Computed values

Formula & Symmetry & Case & expt. & Method & Remark & Result \\
\hline
ZrTi2Al2 & P4/mbm & - & - & HSE06 & - & heat of formation -0.3 eV atom⁻¹ \\
MnAu$_4$ & No. 12 & - & - & vdW-DF-C09 & not the ground state & calculated band gap 0.0 eV \\
BaSrRuCdO$_6$ & No. 8 & - & - & r2SCAN & - & DOS within ~0.4 eV of E$_F$ 0.354 states/eV per atom; spin polarization P close to the Fermi level 98.53 %; Γ-point frequency of the computational cell's topmost phonon branch 728.7 cm^-1; highest spin magnetic moment among all atomic sites 1.205 Bohr magnetons; mixing energy relative to Sr$_2$RuCdO$_6$ and Ba$_2$RuCdO$_6$ in the C2/m structure 8.553 meV per atom \\
F & No. 87 & pressurized to 2 GPa & - & MS-PBEl & - & calculated lowest direct band-gap energy E$_{dir}$ 4.096 eV \\
Pd$_5$Ge$_2$Si$_3$ & No. 123 & with the lattice vectors of Ru$_5$Ge$_2$Si$_3$ & - & HSE12s & - & calculated band gap 0.0 eV \\
GaAs & No. 194 & - & GaAs (F-43m): bulk modulus = 75.5 GPa & PBEsol & - & compression modulus 80 GPa \\
TaV$_3$Pt$_4$ & No. 139 & - & - & HISS & - & average volume per atom 14 Å^3/atom \\
MgCd$_2$Hg$_2$S$_5$ & No. 160 & - & - & PBEsol & - & average electron effective mass 0.07 m0 \\
InS & Pnnm & -1.6% biaxial strain in the (001) plane & unstrained InS (Pnnm): band gap = 1.9 eV (single crystal, 300 K, optical measurements) & HSE06 & doubtful: the result may owe much to the strain of another method's geometry & calculated band gap 2.3 eV \\
Si$_5$Ge$_3$Sn$_2$ & No. 160 & pressurized to 2 GPa & - & r2SCAN & - & a-axis lattice constant 4.018 Å; lattice parameter c 49.39 Å; crystallographic density D$_x$ 4.297 g cm⁻³; mean nearest-neighbour (NN) spacing 2.414 Å; shortest center-to-vertex distance in the Ge coordination polyhedron 2.381 Å; longest Ge–neighbour distance in the first coordination sphere 2.622 Å \\
Cs2Ge2O3 & R-3m & - & - & MACE-MPA-0 (machine-learned potential) & - & elastic modulus C$_{44}$ 8.78 GPa; isotropic Poisson ratio (VRH) 0.208; speed of sound (longitudinal, polycrystalline) 3.395 km/s; isotropic aggregate V$_S$ 2.062 km/s; θ$_D$ from the mean sound velocity 228.3 K \\
K2SrSnTe4 & I-42m & - & - & PBEsol & - & average volume per atom 35 Å^3/atom \\
Rh$_2$Al$_3$ & No. 164 & with the lattice vectors of Pt$_2$Al$_3$ & - & HSE06 & - & lowest optical phonon frequency at Γ (imaginary shown as negative) 154.7 cm^-1 \\
Zr$_2$SnPtSe$_4$Te$_4$ & No. 8 & - & - & SevenNet-l3i5 (machine-learned potential) & doubtful: it includes the strain energy of another functional's geometry & mixing energy relative to ZrPtSe$_2$Te$_2$ and ZrSnSe$_2$Te$_2$ in the Pm structure 19.77 meV per atom \\
bcc Ta & - & uniaxial [001] strain of +2% & unstrained Ta (Im-3m): volume = 18.06 Å³/atom (diffraction) & BEEF-vdW & - & average volume per atom 18 Å^3/atom \\
orthorhombic ZnGeN$_2$ & - & - & volume = 11.40 Å³/atom (diffraction) & PBEsol & - & average volume per atom 11 Å^3/atom \\
TaGaCo2 & I4/mmm & - & - & PBEsol+SOC & - & net magnetization 0.5 μ_B/atom \\
Mg$_3$Pd$_6$Ag$_2$Au & No. 12 & - & - & r2SCAN & - & average volume per atom 16 Å^3/atom \\
Mo$_2$CuGa & No. 47 & with the lattice vectors of V$_2$CuGa & - & r2SCAN & - & DOS within ~0.2 eV of E$_F$ 0.449 states/eV per atom; ⟨v$_F$⟩ 6.192 10⁵ m/s; isotropically averaged Drude plasma energy 6.551 eV; direction-averaged ρλ 8.524 10⁻¹⁶ Ω m² \\
LaRu$_2$BGe$_2$ & No. 123 & - & - & HISS & doubtful: the average over energy may be far from the value at the Fermi level itself, and can even change the other way & DOS within ~0.2 eV of E$_F$ 0.296 states/eV per atom \\
BaCaCu2P2 & P-3m1 & - & - & PBEsol & - & heat of formation -0.8 eV atom⁻¹ \\
MnRuZn$_4$ & No. 123 & - & - & LDA & - & DOS within ~0.2 eV of E$_F$ 0.587 states/eV per atom; spin polarization P close to the Fermi level -16.14 %; highest spin magnetic moment among all atomic sites 2.340 Bohr magnetons \\
Ba$_3$Sr$_5$Sn$_{16}$ & No. 6 & - & - & PBEsol & - & average volume per atom 32 Å^3/atom \\
Au4Zn2Al & I4/mmm & - & - & MACE-MPA-0 (machine-learned potential) & without LO-TO splitting & ω$_{max}$(Γ) 220 cm^-1 \\
Cd$_2$SPo & No. 122 & - & - & rVV10 & - & average volume per atom 32 Å^3/atom \\
PbCl4 & I-42m & at 1.5 GPa & - & PET-OMat-S+D3(BJ) (machine-learned potential) & - & lowest optical phonon frequency at Γ (imaginary shown as negative) 69.22 cm^-1 \\
LiAuH$_2$ & No. 166 & - & - & PET-MAD-S 1.6 (machine-learned potential) & - & compression modulus 37 GPa \\
CrMn$_2$Ni & No. 123 & uniaxial [100] strain of +0.75% & - & optPBE-vdW & doubtful & average volume per atom 12 Å^3/atom \\
InAlPSb & No. 17 & - & - & GAM & - & average volume per atom 28 Å^3/atom \\
NiCu$_3$Mg$_2$ & No. 164 & with the lattice vectors of NiCu$_3$Al$_2$ & - & PBEsol & - & lowest optical phonon frequency at Γ (imaginary shown as negative) 60.92 cm^-1 \\
ZnCd$_3$As$_4$P$_4$ & No. 1 & - & - & r2SCAN+rVV10 & - & hole conductivity effective mass (directional harmonic mean) 0.226 m0; mixing energy relative to CdAsP and ZnAsP in the I212121 structure 4.862 meV per atom \\
MgZn$_3$S$_2$Te$_2$ & No. 5 & uniaxial [100] strain of -0.8% & - & evGW0@r2SCAN & - & calculated band gap 3.1 eV \\